First-principles data

Pb2MnV6O18 (R3) by PBE+U -> net magnetization 0.18 μB per atom
Ti₃Lu₄O₁₂ (R3̄, No. 148) by SevenNet-0+D3(BJ) (machine-learned potential) -> elastic stiffness constant C44 106.9 GPa, Hill-averaged Poisson ratio 0.267, polycrystalline longitudinal elastic wave velocity vl 5.720 km s⁻¹, polycrystalline transverse sound velocity 3.226 km s⁻¹, elastic Debye temperature θD 481.3 K
spinel cadmium indium oxide, ε_biax = -3% in the (110) plane by HSE06@PBE -> calculated minimum direct energy gap 2.407 eV
V₂AgBaF₁₁ (I4/m, No. 87) by r²SCAN -> largest on-site spin moment 1.060 μ_B
Ti₂AlKO₆ (P4/mmm, No. 123), lattice parameters set to KScTi₂O₆ values by HSE -> calculated minimum direct energy gap 2.421 eV
InAlGaB₅N₈ (Pm, No. 6) by GGA-PBEsol (remark: doubtful) -> orientationally averaged effective hole mass (harmonic average) 0.989 m0
ilmenite magnesium titanium trioxide, at 5 GPa by rigid-ion Morse (force field) (remark: without LO-TO splitting) -> highest phonon wavenumber at q = 0 (without LO–TO splitting) 821 cm-1; vs measured: MgTiO3 (R-3) at ambient pressure: highest zone-centre phonon = 714 cm⁻¹ (powder, 293 K, Raman spectroscopy)
ZnCdMg₂S₄ (Pm, No. 6), ε_biax = +2.25% in the (010) plane by GGA-PBE -> electron effective mass 0.19 m0
Ga₈Se₅S₃ (P3m1, No. 156) by r2SCAN+D3(BJ) -> electron effective mass 0.23 m0
MgLu2O4 (I4/mmm) by MACE-MPA-0 (machine-learned potential) -> lowest optical phonon frequency at Γ (imaginary shown as negative) -134.5 cm-1
Mn₂Cu₂AsSb (P4mm, No. 99), [001] axis strained uniaxially by +1.2% by GGA-PBEsol (remark: not the ground state) -> net magnetization 1.17 μB per atom
CsCl-type lithium auride (Pm3̄m, No. 221) by GGA-PBEsol (remark: doubtful) -> ρ_calc 11.83 g/cm3, average distance from each atom to its closest neighbor 2.649 angstrom, average Li-site bond length (8 nearest neighbors) 2.649 angstrom
InAlN2 (P3m1), -3% uniaxial strain along [0001] by PBE+D3(BJ) -> volume 12.8 Å^3/atom
ZnMgTe₂ (R3m, No. 160) by GGA-PBEsol -> formation energy from the elements -0.59 eV/atom
PdAg3 (I4/mmm), +3% uniaxial strain along [001], other dimensions held by GGA-PBEsol -> electronic DOS in a window of about ±0.2 eV centered on the Fermi energy 0.308 states/eV per atom, average Fermi velocity 9.617 10⁵ m/s
wurtzite zinc monoxide by GGA-PBEsol (remark: doubtful) -> εs 10.7; vs measured: static permittivity = 8.84 (300 K, for longitudinal acoustic mode)